Computed values

cristobalite-type boron arsenate
functional: r2SCAN
computed least direct gap: 6.00 eV

LiI (P4/nmm)
functional: r2SCAN+D4
volume: 31.8 Å³ per atom
measured: LiI (Fm-3m): volume = 27.00 Å³/atom (diffraction)

B2P2O7F2 (P-3)
functional: GW (G₀W₀@r2SCAN)
computed band gap: 10.61 eV

InTe (indium monotelluride) (P6₃/mmc)
functional: r2SCAN+rVV10
volume: 36.1 Å³ per atom
measured: InTe (Fm-3m): volume = 29.22 Å³/atom (diffraction)

Ca₃InO₂ (P6₃/mmc)
functional: r2SCAN
width of the hyperbolic range of photon energy: 0.62 eV
chroma C*: 22
lightness L*: 75
redness a*: -5
yellowness b*: 21
least plasma energy over polarisations: 0.15 eV

CdInSbTe (R3m)
functional: r2SCAN+rVV10
volume: 34.7 Å³ per atom

TiV₃C₄ (R-3m), (01-18)-oriented surface
functional: r2SCAN
surface energy: 1.45 J/m²

Re2Os (P63/mmc)
functional: r2SCAN+rVV10
magnetic moment: 0.00 μB per atom

NaNbO3 (Pmc21)
functional: r2SCAN
shear modulus: 63 GPa
Young's modulus: 155 GPa

Zn₂GaSbSe₂ (Imm2)
functional: r2SCAN
volume: 24.9 Å³ per atom

Be₄Al₇CrO₁₆ (Pm)
functional: r2SCAN+U
volume: 8.2 Å³ per atom

LaMoO3 (Pnma)
functional: r2SCAN+U
shear modulus: 68.8 GPa
Young's modulus: 183 GPa

PbTiO3 (R-3)
functional: r2SCANh
static dielectric constant: 19.3
measured: PbTiO3 (P4mm): static permittivity = 200 (ceramic, approximate)

Ba₃RuOH₆ (P4/mbm)
functional: r2SCAN
magnetic moment: 0.00 μB per atom

SrMgBeAl₂N₄ (P2/m)
functional: G₀W₀@r2SCAN (with r2SCAN's spin-orbit coupling added)
computed least direct gap by G0W0 with spin-orbit coupling: 4.61 eV
computed excess of the least direct gap over the band gap by G0W0 with spin-orbit coupling: 0.09 eV

Ca₄RhH₁₂ (Im-3m)
functional: r2SCAN
volume: 10.3 Å³ per atom

CsNbO₂F₂ (Amm2), (100)-oriented surface
functional: r2SCAN
ionization energy: 4.02 eV

V5MoN6 (P-62m), (11-21) surface
functional: r2SCAN
surface energy: 3.14 J/m²

Zn₂Be₁₁S₁₂ (C2/c)
functional: r2SCAN
density: 2.70 g/cm³
energy above competing phases: 40 meV/atom
cohesive energy: 4.32 eV/atom

Hf₄BeB₇ (P-6m2)
functional: r2SCAN
volume: 10.2 Å³ per atom

Tb₂Au₂In (P4/mbm)
functional: r2SCAN
formation energy: -0.93 eV per atom

LiAg₂SbSeS₃ (P2₁/c)
functional: r2SCAN
bulk modulus: 27 GPa

NiCuGa4 (P4/mmm)
functional: r2SCAN
ratio of the second-greatest to the greatest of the three principal plasma energies: 1
share of sunlight that a flat surface absorbs: 25 %
transmittance of daylight through a film 10 nm thick: 28 %
plasmonic quality −ε1/ε2 at 633 nm: 0.51
reflectance at 633 nm: 57 %
contrast of the reflectance between polarisations at 633 nm: 2 points

molybdite (molybdenum trioxide)
functional: r2SCAN+D4
formation energy: -2.07 eV per atom
measured: formation enthalpy = -745.6 kJ/mol (MoO3 type, 298 K)

CaPb₄Se₅ (P4/nmm)
functional: AMSET without the carriers' screening of phonons (r2SCAN's bands fitted to HSE06's, with spin-orbit coupling)
share of polar phonons in the pure crystal's scattering of holes at 600 K: 98 %
ratio of the best axis's peak power factor with holes at 600 K by AMSET to the worst axis's at that doping: 505.8
peak power factor with holes at 600 K by AMSET along the best axis: 14.1 μW/(cm K²)
conductivity with 10¹⁹ holes per cm³ at 600 K by AMSET: 100 S/cm
mobility with 10¹⁹ holes per cm³ at 600 K by AMSET: 63 cm²/(V s)

Mg2ZnSbAs (P3m1), temperature: 300
functional: Boltzmann equation in r2SCAN
mean lattice thermal conductivity at 300 K by the Boltzmann equation in r2SCAN: 1.31 W/(m K)
lattice thermal conductivity in its worst direction at 300 K by the Boltzmann equation in r2SCAN: 1.11 W/(m K)
ratio of the best direction's lattice thermal conductivity to the worst's at 300 K by the Boltzmann equation in r2SCAN: 1.27
mean width of the phonons, as a share of their frequency, at 300 K by the Boltzmann equation in r2SCAN: 5.62 %
share of the lattice thermal conductivity that is tunnelling between modes at 300 K by the Boltzmann equation in r2SCAN: 14.02 %

BNH (Cmcm)
functional: r2SCAN+rVV10
volume: 8.8 Å³ per atom

ZrNbC₂ (R-3m), spin-orbit: if heavy
functional: r2SCAN
resistivity at 300 K of a square wire 8 nm wide in r2SCAN, with any correction for spin-orbit coupling: 35.0 μΩ cm

Na₆LaSb₃ (Immm)
functional: strained cells' stresses (r2SCAN)
longitudinal modulus, as AMSET was given it: 57 GPa

BiS2 (C2/m)
functional: HSE06
computed band gap: 1.69 eV
measured: band gap = 1.1 eV (monoclinic high-pressure phase, powder, UV-Vis-NIR spectroscopy)

Y₄GaS₃ (R-3m)
functional: PBEsol
shear modulus: 47 GPa
Young's modulus: 120 GPa

RbBa₃Ca₁₂Nb₁₆O₄₈ (Pm)
functional: r2SCAN, for the best-conducting or the mean polarisation
energy of the lowest plasmon for the best-conducting or the mean polarisation: 2.07 eV